r²SCAN+D3(BJ) predicts that carbon dioxide-I has a frequency of the lowest Γ-point optical mode (negative values denote imaginary frequencies) of 73.44 1/cm.
HSE06 predicts that monoclinic Ni3AgSn2Sb (Cm) ((100) in-plane biaxial strain of +1.5%) has a calculated Eg of 0.00 eV.
MACE-MPA-0 (machine-learned potential) gives Al8N3As4Sb (P3m1) (remark: doubtful: it relaxed to a cell whose proportions differ from the given one's by over 8%) a stiffness matrix element C44 of 35.12 GPa, a Hill-averaged Poisson ratio of 0.349, a polycrystalline longitudinal sound velocity of 5.660 km s⁻¹, a transverse sound velocity vt of the polycrystalline aggregate of 2.722 km s⁻¹ and a Debye temperature from elastic wave velocities of 345.6 K.
MACE-MPA-0 (machine-learned potential) gives tetragonal TaWNi12Ga2 (I4/mmm) a formation energy per atom of -0.29 eV atom⁻¹.
LDA gives tetragonal Sr2Sc2O5 (P4/mmm) (-1% uniaxial strain parallel to [100]) an average electron effective mass of 0.75 m0.
rVV10 predicts that monoclinic C2H4N4 (Cc) has a volume per atom of 9.6 Å³ per atom. Experimentally, it has a volume of 10.35 Å³/atom (296 K, diffraction).
HSE06+D3(BJ) gives trigonal TiWS3Se (P3m1) (with the lattice vectors of NbWS3Se) a calculated Eg of 0.00 eV.
PET-OMat-S (machine-learned potential) predicts that Mo4Co4SiGe3 (P-43m) (remark: without LO-TO splitting) has a highest optical phonon frequency at Γ of 332 1/cm.
r²SCAN+rVV10 gives trigonal Co3Pd2Pt3 (P3m1) a volume per atom of 13.6 Å³ per atom.
PBEsol gives trigonal Ag2Cu7 (P-31m) a stiffness matrix element C33 of 250.4 GPa, a stiffness matrix element C44 of 49.18 GPa, a Hill-averaged Poisson ratio of 0.356, a polycrystalline longitudinal sound velocity of 4.734 km s⁻¹, a transverse sound velocity vt of the polycrystalline aggregate of 2.236 km s⁻¹ and a Debye temperature from elastic wave velocities of 321.6 K.
CHGNet 0.3.0 (machine-learned potential) gives rhombohedral MgLa2CoO6 (R-3) a volume per atom of 11.8 Å³ per atom.
PBEsol predicts that a nanosheet of CoCrS2Br2 (+2% uniaxial strain along the shortest lattice vector, other dimensions fixed) has a VBM depth below vacuum of 5.63 eV.
HSEsol predicts that monoclinic Ga2Al2PSb3 (C2) (with the lattice vectors of Ga2Al2AsSb3) has a calculated Eg of 1.29 eV.
SevenNet-0 (machine-learned potential) gives rhombohedral ThNF (thorium nitride fluoride) (R-3m) a formation energy per atom of -2.86 eV atom⁻¹.
MS2 predicts that orthorhombic SnMoS4 (Pmma) ((010) in-plane biaxial strain of +1.6%) has a calculated Eg of 0.00 eV.
AM05 predicts that monoclinic Y3Ni4Zn2 (C2/m) has a mean density of states in a window of roughly ±0.2 eV centred on EF of 0.588 states/eV per atom.
rev-vdW-DF2 gives monoclinic Hf2Pt3SSe9 (Cm) a calculated Eg (direct) of 0.491 eV.
HSEsol predicts that NpGa3 (P4/mmm) (remark: not the ground state) has a calculated Eg of 0.00 eV.
HSE06+D3 predicts that hcp Ar (P63/mmc) has a calculated Eg of 10.19 eV. Measurements on Ar (solid) find a band gap of 14.2 eV (between occupied and unoccupied single-particle bands).
r2SCAN predicts that tetragonal TaAsTe (P4/nmm) (with the lattice vectors of TaAsSe) has an average distance from each atom to its closest neighbor of 2.715 Å and a mean distance between the tellurium site and the 5 closest atoms of 2.918 Å.
HSE06 gives Sc9In3N2 (P-3m1) a volume per atom of 19.3 Å³ per atom.
HSE06 predicts that Cd6Be2Se5Te3 (P3m1) (remark: doubtful: it includes the strain energy of another functional's geometry) has a formation energy per atom of -0.61 eV atom⁻¹.
MACE-MPA-0 (machine-learned potential) predicts that Hf2InTe4 (P2/m) (remark: without LO-TO splitting) has a highest optical phonon frequency at Γ of 172 1/cm.
LDA predicts that tetragonal TaVIr2 (I4mm) (remark: doubtful: it includes the strain energy of another functional's geometry) has a formation energy per atom of -0.53 eV atom⁻¹.